compound, symmetry, observed, functional, remark, result
In(OH)3, R-3, -, PBEsol, -, lattice constant a 11.224 Å
zinc-blende CdSe, -, "band gap 1.7 eV (zincblende, 300 K)", B3LYP, -, calculated band gap 1.5 eV
cubic elpasolite Cs2KMnF6, -, -, "r²SCAN+U, Reuss's bound at 300 K", -, bulk modulus 34 GPa
rutile-type MnF2, -, "shear modulus 30.84 GPa (rutile, 298 K, Hill average from single-crystal elastic constants, resonance), Poisson's ratio 0.349 (rutile, 293 K, Hill average of single-crystal constants, pulse ultrasonic), C11 105 GPa (single crystal, 200 K, ultrasonic velocity), C12 82 GPa (single crystal, 200 K, ultrasonic velocity), C13 70.7 GPa (rutile, single crystal, 300 K, ultrasonic velocity)", PBEsol, -, isotropic shear modulus 27.5 GPa; isotropic Young's modulus 75.3 GPa; isotropic Poisson's ratio 0.367; elastic constant C11 106 GPa; elastic constant C12 85.7 GPa; elastic constant C13 78.4 GPa
pyrite FeS2, Pa-3, formation enthalpy -171.5 kJ/mol (298 K), rVV10, -, energy of formation -0.5 eV per atom
LiSn2As2, R-3m, -, optB88-vdW, -, volume 24 Å³ per atom
RbCaF3, Pm-3m, "bulk modulus 50.33 GPa (perovskite, 298 K, adiabatic, ultrasonic pulse)", B3LYP, -, bulk modulus 49 GPa
rock-salt PbTe, Fm-3m, "band gap 0.31 eV (cubic, 298 K)", BEEF-vdW, -, calculated band gap 0.9 eV
fluorite CdF2, Fm-3m, electronic permittivity 2.4 (fluorite), LDA, -, electronic permittivity 2.94
Au2HfAl, Fm-3m, -, r²SCAN+D4, -, volume 18 Å³ per atom
hcp Zn, P63/mmc, "shear modulus 43.4 GPa (293 K), Young's modulus 105 GPa (hcp), Poisson's ratio 0.25 (rolled), C11 163 GPa (hexagonal, single crystal), C12 34.2 GPa (hcp), C13 50.3 GPa (hexagonal, single crystal, 298 K)", PBE, -, isotropic shear modulus 37.9 GPa; isotropic Young's modulus 95.4 GPa; isotropic Poisson's ratio 0.260; elastic constant C11 168 GPa; elastic constant C12 44.4 GPa; elastic constant C13 48.5 GPa
wadeite-type K2Si4O9, -, "K2Si4O9 (triclinic, P-1): formation enthalpy -4315.8 kJ/mol (298 K)", optB88-vdW, -, energy of formation -2.8 eV per atom
SrSn2Se4, Fdd2, -, r²SCAN0, it relaxed far from the starting structure, energy of formation -1.0 eV per atom
Rb2In2(Te4O10)(TeO3)2, P-1, -, r²SCANh, -, energy of formation -1.4 eV per atom
Yb2CdS4 thiospinel, -, a = 11.055 Å (experimental value from ICSD), B3LYP, -, lattice constant a 11.263 Å
karrooite (MgTi2O5), -, "formation enthalpy -2508 kJ/mol (powder, 298 K, quoted from thermochemical tables)", optB88-vdW, -, energy of formation -3.3 eV per atom